DFT results

Ta3SiGe4 [P-43m, cubic] / PET-OMat-S (machine-learned potential) (remark: without LO-TO splitting) / highest phonon wavenumber at q = 0 (without LO–TO splitting): 306 cm⁻¹
Sn2GeCdO4, free-standing 2D crystal, with the lattice vectors of Sn2GeZnO4 / revPBE (remark: doubtful) / E_vac − E_VBM: 4.26 eV
TiW3Al2C2 [P-3m1, trigonal], P-3m1-ordered, unlike-pair fraction 17% / DFT (PBEsol) / average volume per atom: 13.1 Å^3/atom
CsCl-type ZrRu, -1.2% biaxial strain parallel to (001) / DFT (PBEsol) / average volume per atom: 16.6 Å^3/atom [experiment: unstrained ZrRu (Pm-3m): volume 17.21 Å³/atom (diffraction)]